First-principles data

Compound; Space group; Case; Method; Remark; Result; experiment
Al2BN3; -; neutral Al vacancy in a sheet, 24-atom cell; GGA-PBEsol; -; ionization energy 5.28 eV; -
BaPtSi; P213; (001) surface, 9.9 Å film; GGA-PBEsol; -; DOS within ~0.2 eV of E_F 0.535 states/eV per atom; -
Sr; Fm-3m; (001) surface, 15.0 Å film; RPBE; -; work function 2.42 eV; Sr (Fm-3m): work function = 2.74 eV (mean of literature values, surface cleanliness less certain)
CoSn2(101) surface; I4/mcm; 4.1 Å film; PET-OMat-S (machine-learned potential); -; E_surf 0.72 J m⁻²; -
Nb6AlIn; Pm-3; -; SevenNet-0 (machine-learned potential); -; "Hill shear modulus 48.64 GPa; Young's modulus E in the Hill approximation 132.0 GPa; Γ-point frequency of the computational cell's topmost phonon branch 243.8 cm-1; ν_H 0.357; speed of sound (longitudinal, polycrystalline) 5.273 km s⁻¹; transverse wave speed c_T in a polycrystalline solid 2.485 km s⁻¹"; -
Ba3N; P-31m; -; r²SCAN+D4; -; DOS within ~0.4 eV of E_F 0.767 states/eV per atom; -
SnGeSi6O16; C2/m; -; SevenNet-0 (machine-learned potential); -; compression modulus 270 GPa; -
Cd2TiSnO6; R3; -; mBJ; doubtful; CBM effective mass 1.32 m_0; -
ZnSiN2; R3m; (11-20) surface, 9.1 Å film; HSE06@PBE; -; calculated band gap 2.58 eV; -
Sr2Cu2SiGe; Pmm2; -; GGA-PBEsol; -; "lattice constant a 4.102 angstrom; lattice constant b 4.608 angstrom; cell parameter along the c axis 7.101 angstrom"; -
Y2AlSi2; Immm; -; GGA-PBE; -; V/N 20.4 Å³/atom; volume = 20.17 Å³/atom (diffraction)
Cd2PCl; R3m; (11-20) surface, 4.3 Å film; revPBE+D3; -; electron affinity (EA) 3.46 eV; -
InGa2Al2As5; R3m; -; GGA-PBEsol; -; "lattice constant a 4.076 angstrom; cell parameter along the c axis 49.99 angstrom; theoretical density 4.730 g/cm3; mean nearest-neighbour distance 2.475 angstrom; shortest interatomic distance d_min 2.451 angstrom"; -
4H-SiC; -; point defect Sb(Si) (site 2 of 2), 1 in 16; GGA-PBE; doubtful; substitutional energy 4.65 eV; -
AlNbO4(010) surface; Cmmm; 6.6 Å film; optB86b-vdW; -; ionization energy 7.25 eV; -
Rh3Pb2Se2; R-3m; neutral Rh-on-Pb antisite (6-fold site), 28-atom cell; r²SCAN; -; DOS within ~0.4 eV of E_F 0.466 states/eV per atom; -
Pb3Si2C3; P3m1; sheet, 1 layer; DFT-LDA; -; formation energy 0.56 eV per atom; -
Ga2PSb(11-20) surface; R3m; 6.2 Å film; GGA-PBE; -; "mean nearest-neighbour distance 2.451 angstrom; z_max − z_min of the slab's atomic positions 4.957 angstrom; shortest interatomic distance d_min 2.347 angstrom"; -
LiAg3(0001) surface; P6_3/mmc; 11.7 Å film; r²SCAN; -; DOS at the Fermi level 0.395 states/eV per atom; -
GeSi4C5; Imm2; -; GGA-PBE; -; "calculated largest energy gap near the Fermi level 1.355 eV; calculated highest occupied to lowest unoccupied eigenvalue gap 1.355 eV"; -
MgO; Fm-3m; -; HSE06@PBE; -; calculated lowest direct bandgap 6.238 eV; band gap = 7.8 eV (rock-salt, approximate)
Ta2ZrN3; P-62m; -; PET-OMAD-S (machine-learned potential); -; formation energy -1.44 eV per atom; -
MnAs2O6; P-31m; -; LDA+U; -; total magnetic moment per atom 0.56 μB/atom; -
CuPt-ordered Ga2PAs(11-20) surface; -; 7.8 Å film; HSEsol; -; electron affinity (EA) 3.91 eV; -